KBe4As3 (#123); GGA-PBEsol; theoretical band gap Eg 0.33 eV
AuIn2 (#62); r²SCAN; theoretical band gap Eg 0.00 eV [observed: AuIn2 (Fm-3m): band gap 0 eV (a metal, no gap)]
Nb2Se3 (P21/m), +3% shear strain between [001] and [010]; HSE; theoretical band gap Eg 0.00 eV [observed: unstrained Nb2Se3 (P21/m): band gap 0 eV (a metal, no gap)]
Ba2IrZnO6 (#225); MS1 (remark: doubtful: the cells may be in different spin or electronic states, so their differences needn't come from the stated change); theoretical band gap Eg 0.18 eV
V4RhPt (F-43m), +3.6% biaxial strain in the (001) plane; HSE; theoretical band gap Eg 0.00 eV
Bi2CF2 (#164), on the lattice of Y2CF2; r²SCAN; theoretical band gap Eg 0.00 eV
Nb2CoAl3 (#166); WC; theoretical band gap Eg 0.00 eV
V2RhNi8 (#12); v2-sregTM; theoretical band gap Eg 0.00 eV
LuCuSb2 (#129); r²SCAN; theoretical band gap Eg 0.00 eV
Ag6CdGa (#123); r2SCAN+SOC; theoretical band gap Eg 0.00 eV
TaPtS4 (P2/m); v2-sregTM; theoretical band gap Eg 0.00 eV
Sr3NiN2O (#123), +0.75% biaxial strain in the (001) plane; HSE; theoretical band gap Eg 2.55 eV
Cu2CrGeSe4 (#121), -1.5% biaxial strain in the (001) plane; r²SCAN; theoretical band gap Eg 0.00 eV
Au2Pb5 (#166), at 1 GPa; r2SCAN+SOC; theoretical band gap Eg 0.00 eV
Mn3Fe3Co2Ni2 (#99), -0.75% biaxial strain in the (001) plane; SOGGA (remark: doubtful); theoretical band gap Eg 0.00 eV
Na4CdAs2 (#166), -1.2% biaxial strain in the (0001) plane; evGW0@r2SCAN; theoretical band gap Eg 1.39 eV